With HISS, we obtain for ScAsSe (001) (space group Pnma) (film thickness 18.1 Å) a calculated lowest direct band-gap energy E_dir of 1.185 eV.
Calculations on SrNbNO2 (100) (space group I4cm) (film thickness 11.1 Å) with HSE yield a calculated lowest direct band-gap energy E_dir of 3.146 eV. As measured, bulk SrNbNO2 (perovskite, I4/mcm) has a band gap of 1.8 eV (powder, UV-vis diffuse reflectance spectroscopy).
With HSE, we obtain for Na2CdSTe (space group P3m1) a calculated lowest direct band-gap energy E_dir of 2.191 eV and a hole effective mass (harmonic mean over directions) of 0.354 m_e.
Calculations on a sheet of SiC (space group R3m) (1L) with TASK yield a calculated lowest direct band-gap energy E_dir of 3.379 eV. Measurements on bulk SiC (3C, F-43m) find a smallest direct gap of 5.8 eV (X5v-X1c critical point transition, assigned with band calculation, reflectivity).
Calculations on chalcopyrite ZnSnN2 (space group I-42d) with GGA-PBEsol (remark: doubtful: the gap is so narrow that the bands may be crossed or inverted) yield a calculated lowest direct band-gap energy E_dir of 0.018 eV.
Calculations on ZnGePAs (space group Cc) with WC yield a calculated lowest direct band-gap energy E_dir of 0.663 eV.
With GGA-PBEsol, we obtain for Sc2Zr2O7 (110) (space group C2/m) (film thickness 5.3 Å) a calculated lowest direct band-gap energy E_dir of 3.714 eV.
Calculations on Al3PAsSb (space group C2221) with TASK yield a calculated lowest direct band-gap energy E_dir of 2.050 eV.